Simulation summary

Task: estimate the DFT-r2SCAN result for MgGa2GeN4 (Pmm2).
Answer: CBM effective mass 0.20 m₀

Q: What does DFT-r2SCAN give for the (11-20) surface of PdPbF6 (R-3m) (7.3 Å film)?
A: The computed energy gap is 1.93 eV.

Q: What does DFT-PBEsol give for Ir<sub>2</sub>CoNi (I-4m2) (remark: without LO-TO splitting)?
A: The highest Γ-point phonon frequency is 257 cm⁻¹.

Q: What does PET-OMat-S (machine-learned potential) give for Ge substituting for Al in Sr3AlO4F (I4/mcm) (1 in 4)?
A: The ΔE<sub>sub</sub> is 4.07 eV.

Q: What does PBEsol+DMFT give for WV<sub>2</sub>O<sub>6</sub> (P4<sub>2</sub>/mnm)?
A: The maximum long-time d-shell magnetic moment in the paramagnetic phase is 1.907 Bohr magnetons and the max. instantaneous d moment is 2.151 Bohr magnetons.

Task: estimate the DFT-PBEsol result for the Br<sub>Te</sub> defect (site 1 of 2) in Y<sub>8</sub>GeP<sub>3</sub>Te<sub>4</sub> (R-3m) (1 out of 8).
Answer: ΔE<sub>sub</sub> 0.12 eV

Q: What does DFT-PBEsol give for the La<sub>2</sub>Pd<sub>2</sub>In(100) surface (P4/mbm) (3.9 Å thin film) (remark: doubtful)?
A: The D(E) averaged from about 0.2 eV below to about 0.2 eV above E<sub>F</sub> is 0.809 states/eV per atom.

Q: What does r2SCAN+rVV10 give for the Li<sub>i</sub><sup>0</sup> defect in cubic thallium manganese trichloride (calculated in a cell of 30 atoms)?
A: The net magnetic moment of the simulation cell (spin only) is 1 Bohr magnetons and the maximum local spin moment is 4.464 Bohr magnetons.

Q: What does DFT-HSE06 give for Sn substituting for Ga in Ga2TaSbO8 (Cmmm) (1 in 8) (remark: doubtful)?
A: The net magnetic moment of the simulation cell (spin only) is 0.000 Bohr magnetons and the maximum local spin moment is 0.000 Bohr magnetons.

Task: estimate the DFT-PBEsol result for the Zr<sub>3</sub>TiN<sub>4</sub>(100) surface (I4/mmm) (6.7 Å thin film).
Answer: E<sub>vac</sub> − E<sub>F</sub> 2.42 eV

Task: estimate the DFT-PBEsol result for a neutral O vacancy (2-fold site) in NaFeGe2O6 (C2/c) (40-atom cell) (remark: not the ground state).
Answer: net magnetic moment of the simulation cell (spin only) 20 Bohr magnetons and maximum local spin moment 3.869 Bohr magnetons

Q: What does PBEsol+DMFT give for the WMo(111) surface (Fd-3m) (3.6 Å thin film)?
A: The computed energy gap is 0.00 eV.

Q: What does DFT (LDA) give for NiTeS (P3m1)?
A: The D(E) averaged from about 0.2 eV below to about 0.2 eV above E<sub>F</sub> is 0.460 states/eV per atom and the mean magnitude of the group velocity on the Fermi surface is 5.022 10⁵ m/s.

Task: estimate the DFT-r2SCAN result for Mn substituting for In in PdIn (Pm-3m) (1 in 16).
Answer: D(E) averaged from about 0.4 eV below to about 0.4 eV above E<sub>F</sub> 0.324 states/eV per atom, spin polarization near the Fermi level -3.09 %, net magnetic moment of the simulation cell (spin only) 4.746 Bohr magnetons and maximum local spin moment 4.429 Bohr magnetons

Q: What does PBEsol+DMFT give for the Vac<sub>Gd</sub><sup>0</sup> defect in gadolinium copper oxide (Cmce) (calculated in a cell of 28 atoms)?
A: The maximum long-time d-shell magnetic moment in the paramagnetic phase is 0.014 Bohr magnetons and the max. instantaneous d moment is 0.459 Bohr magnetons.

Task: estimate the DFT-HSE06 result for the KLiO(001) surface (Cmce) (12.8 Å thin film).
Answer: ionisation energy 4.94 eV

Task: estimate the DFT-PBEsol result for the cobalt diselenide(001) surface (Fd-3m) (9.6 Å thin film).
Answer: D(E) averaged from about 0.2 eV below to about 0.2 eV above E<sub>F</sub> 0.768 states/eV per atom

Q: What does DFT-r2SCAN give for the Au<sub>Nb</sub><sup>0</sup> defect (site 2 of 7) in Nb<sub>13</sub>Au<sub>3</sub> (Amm2) (32-atom host supercell, Nb-rich regime)?
A: The defect formation enthalpy ΔH<sub>f</sub> is 0.32 eV.

Task: estimate the DFT-r2SCAN result for the Sn<sub>In</sub><sup>0</sup> defect (10-fold site) in Ba<sub>2</sub>Sr<sub>3</sub>In<sub>5</sub>Sn (P-6m2) (33-site supercell, all Δμ = 0 relative to the elemental phases).
Answer: defect formation enthalpy ΔH<sub>f</sub> -0.22 eV

Q: What does DFT (LDA) give for the Ga<sub>Mg</sub><sup>0</sup> defect in Mg<sub>3</sub>Y<sub>3</sub>PdGa<sub>2</sub> (P31m) (calculated in a cell of 27 atoms)?
A: The D(E) averaged from about 0.4 eV below to about 0.4 eV above E<sub>F</sub> is 0.657 states/eV per atom.

Task: estimate the DD-PBE0 result for the In<sub>Gd</sub><sup>0</sup> defect (site 1 of 2) in Gd<sub>3</sub>InO<sub>6</sub> (Cmc2<sub>1</sub>) (calculated in a cell of 40 atoms).
Answer: computed largest eigenvalue gap in the neighborhood of the Fermi level 3.951 eV, computed highest occupied to lowest unoccupied eigenvalue gap 3.951 eV, net magnetic moment of the simulation cell (spin only) 77 Bohr magnetons and maximum local spin moment 6.929 Bohr magnetons

Task: estimate the optB88-vdW result for the Vac<sub>Hf</sub><sup>0</sup> defect in HfSnS<sub>4</sub> (C2/m) (36-site supercell, all Δμ = 0 relative to the elemental phases) (remark: doubtful: it includes the strain energy of another functional's geometry).
Answer: defect formation enthalpy ΔH<sub>f</sub> 7.23 eV

Task: estimate the sX-LDA result for magnesium difluoride (Pbcn).
Answer: computed direct band gap 9.558 eV
As measured, MgF2 (P42/mnm) has a band gap of 12.4 eV (reflectance).

Task: estimate the DFT (LDA) result for Fe<sub>6</sub>Ga<sub>2</sub>B (P-62m) (remark: doubtful: it includes the strain energy of another functional's geometry).
Answer: formation energy from the elements -0.19 eV/atom